First-principles data

At the DFT (PBEsol) level, GaAlAs2 (space group Pmc21) shows a cell volume per atom of 23 Å³ per atom.
At the DFT (PBEsol) level, monoclinic Br1 Fr2 I4 Li3 (space group C2/m, no. 12) shows a CBM effective mass of 0.29 mₑ.
At the SOGGA level, orthorhombic Ag1 Pt1 Y2 (space group Amm2, no. 38) shows a computed bandgap of 0.0 eV.
At the PET-OMat-S (machine-learned potential) level, monoclinic Mg1 Pb2 S2 Sn1 Te2 (space group P2/m, no. 10) shows a B_0 of 47 GPa.
According to DFT (PBEsol), CaMgSn (space group P63mc) has a c33 of 55.51 GPa, a c44 of 36.34 GPa, an unscreened plasma energy averaged over polarisation directions of 2.072 eV, a ħω_p,ab of 2.230 eV, a c-axis Drude plasma frequency of 1.714 eV and a bulk resistivity × MFP, directional mean of 65.75 10⁻¹⁶ Ω m².
According to DFT (r2SCAN), cubic Nb1 Ru2 Zr1 (space group Fm-3m, no. 225) has a DOS within ~0.2 eV of E_F of 0.844 states/eV per atom, a ⟨v_F⟩ of 3.709 10⁵ m/s, an unscreened plasma energy averaged over polarisation directions of 4.833 eV and a bulk resistivity × MFP, directional mean of 10.74 10⁻¹⁶ Ω m².
At the MS1 level, cubic Ba1 Mg1 O6 Sr1 W1 (space group F-43m, no. 216) (pressure: 2.5 GPa) shows a cell volume per atom of 13 Å³ per atom.
At the DFT (PBEsol) level, MoSiC2 (space group R3m) shows a cell volume per atom of 11 Å³ per atom.
According to DD-PBE0, trigonal Ga2 In1 P3 (space group P3m1, no. 156) ((0001)-plane biaxial strain: +1.6%) has a computed minimum direct band gap of 1.366 eV.
At the MS2 level, RuPd2NiGe2 (space group P-4m2) shows a DOS within ~0.2 eV of E_F of 0.719 states/eV per atom.
At the DD-RSH-CAM level, 1T-HfS2 (space group P-3m1) shows a computed minimum direct band gap of 2.803 eV.
At the PET-OMat-S+D3(BJ) (machine-learned potential) level, triclinic Br5 Cd1 Cl1 Rb1 Sb1 (space group P1, no. 1) shows a Hill shear modulus of 4.61 GPa, a modulus of elasticity (Hill average) of 11.75 GPa, a highest Γ-point phonon frequency of the simulation cell of 218.5 cm^-1, a formation energy referenced to the P312 phases of RbCdSbCl6 and RbCdSbBr6 of -1.927 meV atom⁻¹, a ν_H of 0.275 and a speed of sound (longitudinal, polycrystalline) of 1.935 km/s.
According to DFT (r2SCAN), tetragonal Ca1 N2 Si1 (space group I-42d, no. 122) has a ρ of 3.332 g cm⁻³, an average distance from each atom to its closest neighbor of 1.920 Å, an a-axis lattice constant of 5.230 Å, a c-axis lattice parameter of 7.009 Å and an average Ca-site bond length (4 nearest neighbors) of 2.428 Å.
At the DFT (PBEsol) level, trigonal O2 Ti1 (space group P3221, no. 154) shows a cell volume per atom of 20 Å³ per atom. In experiments on O2 Ti1 (P42/mnm), the volume is 10.38 Å³/atom (diffraction).
At the DFT (PBEsol) level, tetragonal Ir1 Ni1 Ru1 (space group I4mm, no. 107) shows an E_f of 0.1 eV atom⁻¹.
At the DFT (PBEsol) level, hexagonal Cd1 P1 Rb1 (space group P63/mmc, no. 194) (using the KCdP cell parameters) shows a frequency of the lowest Γ-point optical mode (negative values denote imaginary frequencies) of 56.66 cm^-1.
At the DFT (PBEsol) level, hexagonal B1 Ca3 O3 Sb1 (space group P63/mmc, no. 194) shows a relative permittivity ε_r (electronic contribution, averaged over directions) of 5.580, a long-wavelength index of refraction (isotropic average) of 2.362 and an extraordinary minus ordinary refractive index of -0.126.
At the SevenNet-0 (machine-learned potential) level, monoclinic Mg1 S3 Te2 Zn4 (space group Cm, no. 8) shows an E_f of -0.7 eV atom⁻¹.
At the DFT (LDA) level, monoclinic Mg1 Pb2 Se4 Sn1 (space group P2/m, no. 10) shows a frequency of the lowest Γ-point optical mode (negative values denote imaginary frequencies) of 40.79 cm^-1.
At the DFT (PBEsol) level, rock-salt MgSe (uniaxially strained by -1.5% along [111]) shows a cell volume per atom of 20 Å³ per atom.
According to DFT (PBEsol), ScZrP2 (space group P4/mmm) has a bulk resistivity × MFP, directional mean of 13.41 10⁻¹⁶ Ω m², a (ρλ)_ab of 13.89 10⁻¹⁶ Ω m², a c-axis resistivity–mean free path product of 12.55 10⁻¹⁶ Ω m², a ν_H of 0.247, a speed of sound (longitudinal, polycrystalline) of 7.074 km/s and a speed of sound (shear waves, polycrystal) of 4.098 km/s.
At the PBEsol+DMFT level, cubic Nb1 V2 (space group Fd-3m, no. 227) shows a max. long-lived d moment (PM state) of 0.215 Bohr magnetons, a largest instantaneous d-electron local moment of 1.893 Bohr magnetons and a mass enhancement m*/m of 1.204.
According to DFT (PBEsol), cubic Ca3 Cd1 O4 (space group Pm-3m, no. 221) has a Hill shear modulus of 73.61 GPa, a modulus of elasticity (Hill average) of 183.7 GPa, a highest Γ-point phonon frequency of the simulation cell of 377.4 cm^-1, a formation energy referenced to the Fm-3m phases of CaO and CdO of -12.48 meV atom⁻¹, a ν_H of 0.247 and a speed of sound (longitudinal, polycrystalline) of 6.896 km/s.
At the DD-PBE0 level, AlSiCN (space group P3m1) (at 2 GPa) shows a computed bandgap of 4.6 eV.
At the Stillinger-Weber (force field) level, Hg2Zn3S2Te3 (space group R3m) (+4.5% shear strain between [1-100] and [11-20]) (remark: without LO-TO splitting) shows a highest Γ-point phonon frequency of 402 cm^-1.
At the PET-OMat-S (machine-learned potential) level, MgHgZn2Te4 (space group Cm) shows a B_0 of 37 GPa.
At the vdW-DF2 level, trigonal Al2 Mg2 Se1 Te4 (space group P-3m1, no. 164) (under uniaxial strain of +1% in the [1-100] direction, other dimensions fixed) (remark: without LO-TO splitting) shows a highest Γ-point phonon frequency of 366 cm^-1.
According to DFT (r2SCAN), orthorhombic Ba1 Hg1 Se2 (space group Amm2, no. 38) has a frequency of the lowest Γ-point optical mode (negative values denote imaginary frequencies) of 23.78 cm^-1, a relative permittivity ε_r (electronic contribution, averaged over directions) of 6.704 and a long-wavelength index of refraction (isotropic average) of 2.589.
According to DFT (PBEsol), monoclinic Ag1 Al2 I1 Te3 (space group Cm, no. 8) has an E_f of -0.4 eV atom⁻¹.
According to PET-OMat-S (machine-learned potential), wolframite-type NiMoO4 (space group P2/c, no. 13) (uniaxially strained by -1.2% along [100]) (remark: not the ground state) has a frequency of the lowest Γ-point optical mode (negative values denote imaginary frequencies) of 111.4 cm^-1.
At the DFT (PBEsol) level, trigonal Ba2 Ca1 H6 (space group P-3m1, no. 164) shows a frequency of the lowest Γ-point optical mode (negative values denote imaginary frequencies) of -296.0 cm^-1, a relative permittivity ε_r (electronic contribution, averaged over directions) of 5.031, a long-wavelength index of refraction (isotropic average) of 2.243 and an extraordinary minus ordinary refractive index of 0.104.
At the PET-OMAD-S+D3(BJ) (machine-learned potential) level, monoclinic Al1 In1 N5 Sc2 Y1 (space group Cm, no. 8) shows a cell volume per atom of 11 Å³ per atom.